Calculations on Mn11Fe(PO4)12 (Pm) with r²SCAN+U shifted to the HSE06 gap yield a refractive index at long wavelengths of 1.87, an electronic permittivity of 3.50, a refractive index at 589 nm of 1.94, a birefringence at long wavelengths of 0.113, a birefringence at 589 nm of 0.138 and a Abbe number of 13.
Calculations on K2AgBi (Cmcm) with r²SCAN+rVV10 shifted to the HSE06 gap yield a refractive index at long wavelengths of 2.87, an electronic permittivity of 8.22, a refractive index at 589 nm of 4.50, a birefringence at long wavelengths of 0.638, a birefringence at 589 nm of 1.870 and an onset of direct absorption at 1 per μm of 1.85 eV.
With r²SCAN+rVV10 shifted to the HSE06 gap, we obtain for NaLiGe2Cl6 (R3) a refractive index at long wavelengths of 1.83, an electronic permittivity of 3.35, a refractive index at 589 nm of 1.88, a birefringence at long wavelengths of 0.024, a birefringence at 589 nm of 0.029 and a Abbe number of 24.
Calculations on Ca5PdO6 (C2/m) with r²SCAN shifted to the HSE06 gap yield a refractive index at long wavelengths of 1.99, an electronic permittivity of 3.98, a refractive index at 589 nm of 2.07, a birefringence at long wavelengths of 0.012, a birefringence at 589 nm of 0.029 and a Abbe number of 15.
Calculations on C18H12N2O4 (P-1) with r²SCAN+rVV10 shifted to the HSE06 gap yield a refractive index at long wavelengths of 1.76, an electronic permittivity of 3.08, a refractive index at 589 nm of 1.80, a birefringence at long wavelengths of 0.330, a birefringence at 589 nm of 0.375 and a Abbe number of 23.
With r²SCAN shifted to the HSE06 gap, we obtain for CsHS2O7 (P-1) a refractive index at long wavelengths of 1.54, an electronic permittivity of 2.36, a refractive index at 589 nm of 1.55, a birefringence at long wavelengths of 0.035, a birefringence at 589 nm of 0.035 and a Abbe number of 78.
Calculations on SbTeCl (P3m1) with r²SCAN shifted to the HSE06 gap + spin-orbit coupling yield a refractive index at long wavelengths of 3.24, an electronic permittivity of 10.5, a refractive index at 589 nm of 4.09, a birefringence at long wavelengths of 0.438, a birefringence at 589 nm of 0.963 and an onset of direct absorption at 1 per μm of 1.48 eV.
With r²SCAN+rVV10 shifted to the HSE06 gap, we obtain for C14H19NO2 (P21) a refractive index at long wavelengths of 1.69, an electronic permittivity of 2.85, a refractive index at 589 nm of 1.72, a birefringence at long wavelengths of 0.228, a birefringence at 589 nm of 0.260 and a Abbe number of 26.
Calculations on ordered Sn0.5Ge0.5O2 (Cmmm) with r²SCAN shifted to the HSE06 gap yield a refractive index at long wavelengths of 1.94, an electronic permittivity of 3.77, a refractive index at 589 nm of 1.98, a birefringence at long wavelengths of 0.079, a birefringence at 589 nm of 0.073 and a Abbe number of 36.
With r²SCAN+rVV10 shifted to the HSE06 gap, we obtain for Sm3Au3Bi4 (I-43d) (remark: 4f levels left out) a refractive index at long wavelengths of 5.21, an electronic permittivity of 27.1, a refractive index at 589 nm of 4.77, an onset of direct absorption at 1 per μm of 1.10 eV, a calculated onset above band gap of 0.33 eV and an onset of direct absorption at 10 per μm of 1.21 eV.
With r²SCAN+rVV10 shifted to the HSE06 gap, we obtain for C9H3Cl3N4O5 (P21) a refractive index at long wavelengths of 1.82, an electronic permittivity of 3.32, a refractive index at 589 nm of 1.88, a birefringence at long wavelengths of 0.253, a birefringence at 589 nm of 0.288 and a Abbe number of 19.
Calculations on ordered K0.5Na0.5I (R-3m) with r²SCAN+rVV10 shifted to the HSE06 gap yield a refractive index at long wavelengths of 1.79, an electronic permittivity of 3.19, a refractive index at 589 nm of 1.83, a birefringence at long wavelengths of 0.003, a birefringence at 589 nm of 0.004 and a Abbe number of 26.
Calculations on C12H19NO6 (P21) with r²SCAN+rVV10 shifted to the HSE06 gap yield a refractive index at long wavelengths of 1.62, an electronic permittivity of 2.63, a refractive index at 589 nm of 1.64, a birefringence at long wavelengths of 0.051, a birefringence at 589 nm of 0.055 and a Abbe number of 48.
Calculations on Ca3Cu2Ni(PO4)4 (P21) with r²SCAN+U shifted to the HSE06 gap yield a refractive index at long wavelengths of 1.68, an electronic permittivity of 2.81, a refractive index at 589 nm of 1.70, a birefringence at long wavelengths of 0.065, a birefringence at 589 nm of 0.075 and a Abbe number of 40.
Calculations on Cs4BrClF2 (P2/m) with r²SCAN+rVV10 shifted to the HSE06 gap yield a refractive index at long wavelengths of 1.61, an electronic permittivity of 2.58, a refractive index at 589 nm of 1.62, a birefringence at long wavelengths of 0.020, a birefringence at 589 nm of 0.022 and a Abbe number of 49.
In the lab, MgSiO3 (Pbca) shows an electronic permittivity of 2.69 (along b, 60 K, polarised infrared reflectance). In the lab, MgSiO3 (enstatite) shows a refractive index of 1.65 (approximate average index). In the lab, MgSiO3 (enstatite, Pbca) shows a size of the birefringence of 0.009 (single crystal, at 589 nm, natural mineral, gamma minus alpha). Calculations on MgSiO3 post-perovskite (Cmcm) with r²SCAN shifted to the HSE06 gap yield a refractive index at long wavelengths of 1.75, an electronic permittivity of 3.05, a refractive index at 589 nm of 1.76, a birefringence at long wavelengths of 0.032, a birefringence at 589 nm of 0.032 and a Abbe number of 92.
With r²SCAN shifted to the HSE06 gap + spin-orbit coupling, we obtain for Li4CuAt5 (R3m) a refractive index at long wavelengths of 2.03, an electronic permittivity of 4.12, a refractive index at 589 nm of 2.24, a birefringence at long wavelengths of 0.045, a birefringence at 589 nm of 0.213 and an onset of direct absorption at 1 per μm of 2.08 eV.
Calculations on Tm2CBrCl (P3m1) with r²SCAN+rVV10 shifted to the HSE06 gap yield a refractive index at long wavelengths of 2.55, an electronic permittivity of 6.51, a refractive index at 589 nm of 2.65, a birefringence at long wavelengths of 0.310, a birefringence at 589 nm of 0.090 and an onset of direct absorption at 1 per μm of 1.74 eV.
With r²SCAN+U+rVV10 shifted to the HSE06 gap, we obtain for VHCl4 (C2/c) a refractive index at long wavelengths of 1.82, an electronic permittivity of 3.31, a refractive index at 589 nm of 1.88, a birefringence at long wavelengths of 0.085, a birefringence at 589 nm of 0.103 and a Abbe number of 12.
With r²SCAN+U shifted to the HSE06 gap, we obtain for MgCrSF5 (P-1) a refractive index at long wavelengths of 1.80, an electronic permittivity of 3.26, a refractive index at 589 nm of 1.92, a birefringence at long wavelengths of 0.367, a birefringence at 589 nm of 0.519 and an onset of direct absorption at 1 per μm of 3.04 eV.
With r²SCAN shifted to the HSE06 gap + spin-orbit coupling, we obtain for SrPbGa4O8 (Imm2) a refractive index at long wavelengths of 1.90, an electronic permittivity of 3.62, a refractive index at 589 nm of 1.96, a birefringence at long wavelengths of 0.028, a birefringence at 589 nm of 0.040 and a Abbe number of 24.
Calculations on Sr4Se3S (R-3m) with r²SCAN+rVV10 shifted to the HSE06 gap yield a refractive index at long wavelengths of 2.15, an electronic permittivity of 4.61, a refractive index at 589 nm of 2.24, a birefringence at long wavelengths of 0.001, a birefringence at 589 nm of 0.001 and a Abbe number of 16.
With r²SCAN+rVV10 shifted to the HSE06 gap, we obtain for C12H18N2O4 (P21) a refractive index at long wavelengths of 1.63, an electronic permittivity of 2.66, a refractive index at 589 nm of 1.65, a birefringence at long wavelengths of 0.075, a birefringence at 589 nm of 0.082 and a Abbe number of 51.
With r²SCAN shifted to the HSE06 gap, we obtain for RbClF4 (I4/mcm) a refractive index at long wavelengths of 1.59, an electronic permittivity of 2.52, a refractive index at 589 nm of 1.61, a birefringence at long wavelengths of 0.166, a birefringence at 589 nm of 0.178 and a Abbe number of 34.
Calculations on Cs2HfI6 (Fm-3m) with r²SCAN+rVV10 shifted to the HSE06 gap yield a refractive index at long wavelengths of 2.08, an electronic permittivity of 4.34, a refractive index at 589 nm of 2.21, a Abbe number of 9.7, an onset of direct absorption at 1 per μm of 3.20 eV and a calculated onset above band gap of 0.17 eV.
With r²SCAN+U shifted to the HSE06 gap, we obtain for Li4GeV2SiO10 (P-4m2) a refractive index at long wavelengths of 1.81, an electronic permittivity of 3.27, a refractive index at 589 nm of 1.84, a birefringence at long wavelengths of 0.114, a birefringence at 589 nm of 0.120 and a Abbe number of 44.
With r²SCAN shifted to the HSE06 gap, we obtain for kuznetsovite (Hg3(AsO4)Cl) a refractive index at long wavelengths of 2.25, an electronic permittivity of 5.08, a refractive index at 589 nm of 2.39, a Abbe number of 11, an onset of direct absorption at 1 per μm of 3.47 eV and a calculated onset above band gap of 0.13 eV.
With r²SCAN+rVV10 shifted to the HSE06 gap, we obtain for BaSrAuAs (F-43m) a refractive index at long wavelengths of 4.03, an electronic permittivity of 16.2, a refractive index at 589 nm of 2.96, an onset of direct absorption at 1 per μm of 1.25 eV, a calculated onset above band gap of 0.40 eV and an onset of direct absorption at 10 per μm of 1.28 eV.
With r²SCAN shifted to the HSE06 gap, we obtain for Ba6Sc2W3O18 (R-3m) a refractive index at long wavelengths of 2.12, an electronic permittivity of 4.50, a refractive index at 589 nm of 2.18, a birefringence at long wavelengths of 0.050, a birefringence at 589 nm of 0.054 and a Abbe number of 27.
With r²SCAN+rVV10 shifted to the HSE06 gap, we obtain for KTlRuCl6 (C2) a refractive index at long wavelengths of 2.08, an electronic permittivity of 4.33, a refractive index at 589 nm of 2.28, a birefringence at long wavelengths of 0.123, a birefringence at 589 nm of 0.192 and an onset of direct absorption at 1 per μm of 1.67 eV.
Calculations on Ac2PtO4 (Cmce) with r²SCAN shifted to the HSE06 gap yield a refractive index at long wavelengths of 2.47, an electronic permittivity of 6.09, a refractive index at 589 nm of 3.28, a birefringence at long wavelengths of 0.488, a birefringence at 589 nm of 1.501 and an onset of direct absorption at 1 per μm of 2.17 eV.
Calculations on GdZrF7 (P21) with r²SCAN shifted to the HSE06 gap yield a refractive index at long wavelengths of 1.48, an electronic permittivity of 2.18, a refractive index at 589 nm of 1.48, a birefringence at long wavelengths of 0.013, a birefringence at 589 nm of 0.014 and a Abbe number of 85.